DFT results

Q: What does PBE give for AuNi (space group R-3m, #166) (-2% biaxial strain in the (0001) plane)?
A: The strain normal to the (0001) plane is 1.868 %.

Q: What does MACE-MPA-0 (machine-learned potential) give for NbTa2N3 (space group Cm, #8) (-1.6% biaxial strain in the (001) plane)?
A: The volume is 10.7 Å³/atom.

Q: What does PET-OMat-S (machine-learned potential) give for NaSbTe2 (space group R-3m, #166)?
A: The volume is 32.4 Å³/atom.

Task: estimate the GFN1-xTB (tight binding) result for TaSi3Ge4 (space group Amm2) (remark: without LO-TO splitting).
Answer: highest zone-center phonon 341 cm-1

Q: What does EAM (force field) give for PdPtMg2 (space group Fm-3m, #225) (+1% uniaxial strain along [111])?
A: The volume is 17.9 Å³/atom.

Q: What does PBEsol give for ZrNb2CN2 (space group I4/mmm, #139)?
A: The density of states within about 0.2 eV of the Fermi level is 0.410 states/eV per atom, the Drude plasma energy (mean over directions) is 7.375 eV, the Drude plasma energy (in the basal plane) is 8.373 eV, the Drude plasma energy (along c) is 4.791 eV, the resistivity times mean free path, ρλ (mean over directions) is 7.373 10⁻¹⁶ Ω m² and the resistivity times mean free path, ρλ (in the basal plane) is 5.945 10⁻¹⁶ Ω m².

Q: What does PBE give for HfTaC2 (space group R-3m) (-1.5% biaxial strain in the (0001) plane, other dimensions held)?
A: The density of states within about 0.2 eV of the Fermi level is 0.221 states/eV per atom, the energy relative to the unstrained cell is 11.79 meV/atom and the mean in-plane stress, positive in tension is -10.93 GPa.

Q: What does vdW-DF-C09 give for V2MnCuS7 (space group C2, #5)?
A: The magnetic moment is 0.35 μB/atom.

Experiment gives GaN (2H, P63mc) a band gap of 3.4 eV.
Q: What does HSE06 give for B1 GaN?
A: The computed band gap is 1.63 eV.

Q: What does LDA give for MoRu2 (space group C2/c, #15)?
A: The density of states within about 0.2 eV of the Fermi level is 0.870 states/eV per atom.

Q: What does PBE give for GaIn2AsSb2 (space group P3m1, #156) (at 4.5 GPa)?
A: The change in volume is -8.283 %.

Experimentally, CeIr5 (P6/mmm) at ambient pressure has a volume of 17.43 Å³/atom (diffraction).
Q: What does r²SCAN give for CeIr5 (space group P6/mmm) (at 20 GPa)?
A: The volume is 16.2 Å³/atom.

When unstrained AlP (F-43m) is measured, the smallest direct gap is 3.62 eV (experimental value from Madelung's handbook).
Q: What does PBEsol give for 2H-AlP (+3% uniaxial strain along [11-20], other dimensions held)?
A: The computed smallest direct gap is 2.018 eV.

Task: estimate the PBE+D3(BJ) result for MoNbS4 (space group P-6m2, #187).
Answer: volume 17.9 Å³/atom

Q: What does PBEsol give for NiPtFe2 (space group Pmm2, #25) (-1% biaxial strain in the (010) plane)?
A: The volume is 12.0 Å³/atom.

Task: estimate the HSE06 result for SnSi2O6 (space group C2, #5).
Answer: computed band gap 5.22 eV

Task: estimate the PET-OMat-S (machine-learned potential) result for Cd5HgSe2Te4 (space group P3m1, #156).
Answer: lowest optical phonon at the zone centre (negative if imaginary) 17.52 cm⁻¹

Task: estimate the PBE result for KSrAu2Al2 (space group Cm).
Answer: density of states within about 0.2 eV of the Fermi level 0.396 states/eV per atom

Q: What does PBE+D3(BJ) give for SnTaS2Se2 (space group P3m1, #156) (-0.8% biaxial strain in the (0001) plane)?
A: The lattice constant a is 3.548 Å, the lattice constant c is 11.91 Å, the density is 6.670 g/cm³, the mean distance to the nearest neighbour is 2.563 Å, the shortest distance from Sn to its first shell of neighbours is 2.553 Å and the longest distance from Sn to its first shell of neighbours is 2.655 Å.

Q: What does PET-MAD-S 1.6 (machine-learned potential) give for Ga2AlN3 (space group P3m1)?
A: The formation energy is -0.99 eV/atom.

Task: estimate the PBEsol result for CrCdS2 (space group R3m, #160) (on the lattice of CdCrSe2).
Answer: magnetic moment 1.00 μB/atom

Q: What does PBE give for Ti2N2O (space group Cmc21)?
A: The computed smallest direct gap is 2.209 eV.

Q: What does PBE give for Ru2GeSi (space group P21) (-2.25% uniaxial strain along [010])?
A: The longest distance from Ge to its first shell of neighbours is 3.060 Å and the mean transverse strain is 0.842 %.

Task: estimate the TPSS result for gamma′-Fe4C (space group Pm-3m, #221) (+3% uniaxial strain along [111]).
Answer: magnetic moment 1.68 μB/atom

Q: What does PBE give for ZrVSi2 (space group Pmc21) (remark: doubtful: it includes the strain energy of another functional's geometry)?
A: The formation energy is -0.57 eV/atom.

Q: What does HSE06 give for a sheet of Cd2SSe (remark: doubtful)?
A: The electron affinity is 4.33 eV.

As measured, K3Sb (Fm-3m) has a band gap of 1.4 eV (cubic, p-type photocathode).
Task: estimate the HSE06 result for cubic K3Sb.
Answer: computed smallest direct gap 1.532 eV

Task: estimate the mBJ result for Sn2Sb2O7 (space group P21/c).
Answer: hole mass (harmonic mean over directions) 3.028 m_e

Q: What does LDA give for ReSnS3Se (space group P3m1, #156) (at 1 GPa)?
A: The magnetic moment is 0.14 μB/atom.

Task: estimate the PBE+D3(BJ) result for wurtzite HgTe (space group P63mc) (+1.5% biaxial strain in the (11-20) plane).
Answer: lowest optical phonon at the zone centre (negative if imaginary) 16.80 cm⁻¹

Experimentally, unstrained Si (Fd-3m) has a volume of 20.02 Å³/atom (298 K, diffraction).
Q: What does rSCAN give for hexagonal diamond Si (space group P63/mmc, #194) (+0.8% uniaxial strain along [0001])?
A: The volume is 20.2 Å³/atom.

Task: estimate the PBEsol result for W3CsCl9 (space group P-3, #147) (+0.8% biaxial strain in the (0001) plane).
Answer: energy relative to the unstrained cell 0.042 meV/atom and mean in-plane stress, positive in tension 0.129 GPa